Simulation summary

Sn2AuRhLa2 in P21/m, no. 11
functional: r2SCAN
net spin moment: 0.00 μ_B/atom

K2CoMo3O11 in C2/c
functional: r2SCAN+U
net spin moment: 0.00 μ_B/atom

Nb3CrS6 in P6322, no. 182
functional: PBE
net spin moment: 0.30 μ_B/atom
experiment: saturation moment per atom = 0.268 μB (sqrt3 x sqrt3 Cr-intercalated 2H-NbS2, single crystal, 2 K, M(H) magnetometry)

iron oxyfluoride in P31m, no. 157
functional: HSE06
net spin moment: 0.56 μ_B/atom

LaMnIn in Imma
functional: r2SCAN
net spin moment: 0.00 μ_B/atom

LaCoNi4H6 in P3m1
functional: r2SCAN
net spin moment: 0.00 μ_B/atom

LuTaO4 in P-1
functional: PBEsol
net spin moment: 0.00 μ_B/atom

Fe7ZnC in I-4m2
functional: r2SCAN
net spin moment: 1.98 μ_B/atom

VK2Br4 in Cmmm, no. 65
functional: r2SCAN+U
remark: the magnetic order is undecided
net spin moment: 0.43 μ_B/atom

SrKCs2F5 in I4mm, no. 107
functional: r2SCAN
net spin moment: 0.00 μ_B/atom

GaNiTa in Cmcm, no. 63
functional: r2SCAN+rVV10
remark: the magnetic order is undecided
net spin moment: 0.28 μ_B/atom

germanium phosphide in R3m, no. 160
functional: r2SCAN+D4
net spin moment: 0.00 μ_B/atom

NbB3 in R-3m
functional: r2SCAN
net spin moment: 0.00 μ_B/atom

TlAgSe in P4/nmm
functional: r2SCAN
net spin moment: 0.00 μ_B/atom

Cs3Sb7 in Cm, no. 8
functional: HSEsol
net spin moment: 0.00 μ_B/atom

ZrFe4Co6Cu in P4/mmm
functional: PBE
net spin moment: 1.58 μ_B/atom